Computed values

At the GGA-PBEsol level, the Ti4CN(100) surface (#119) (8.3 Å thick layer) shows an electron work function of 3.55 eV.
According to GGA-PBE, the Au3Bi(100) surface (#59) (11.6 Å thick layer) has an electron work function of 4.62 eV.
According to DFT-LDA, the (11-20) surface of InAl2Sb3 (P3m1) (6.6 Å film) (remark: doubtful) has an electron work function of 5.01 eV.
At the GGA-PBE level, the PdNiZn2(110) surface (#47) (8.6 Å thick layer) shows an electron work function of 4.68 eV.
According to GGA-PBE, the (0001) surface of ScCd3 (P63/mmc) (9.8 Å film) has an electron work function of 3.84 eV.
At the GGA-PBEsol level, As substituting for S in a sheet of PtSSe (8.33% As) (remark: doubtful) shows an electron work function of 5.67 eV.
At the DFT-LDA level, the Ni3Zn2Sn2(001) surface (#12) (9.4 Å thick layer) shows an electron work function of 4.27 eV.
According to DFT-LDA, the (010) surface of NiCu5 (C2/m) (7.5 Å film) has an electron work function of 4.76 eV.
At the WC level, the HfTi2N3(110) surface (#139) (4.3 Å thick layer) shows an electron work function of 2.08 eV.
According to GGA-PBEsol, the (010) surface of HfTiN (Cmmm) (15.1 Å film) has an electron work function of 3.14 eV.
At the WC level, the VMnP(100) surface (#129) (8.7 Å thick layer) (remark: doubtful) shows an electron work function of 4.40 eV.
At the r2SCAN meta-GGA level, the ytterbium telluride(001) surface (#225) (15.6 Å thick layer) shows an electron work function of 2.89 eV.
According to DFT-LDA, Sb_{Te} in a sheet of tungsten ditelluride (+1% in-plane biaxial strain, 7.14% Sb doping) (remark: doubtful) has an electron work function of 4.90 eV.
According to DFT-LDA, the indium(110) surface (#225) (10.1 Å thick layer) has an electron work function of 4.08 eV. Experiment gives In (I4/mmm) a work function of 4.09 eV (polycrystal, photoelectric effect).
According to GGA-PBEsol, the (010) surface of PdAuSn8 (C222) (17.4 Å film) has an electron work function of 4.06 eV.
At the GGA-PBEsol level, the rock-salt niobium carbide(001) surface (#225) (13.4 Å thick layer) shows an electron work function of 3.84 eV. In the lab, NbC (Fm-3m) shows a work function of 4.1 eV.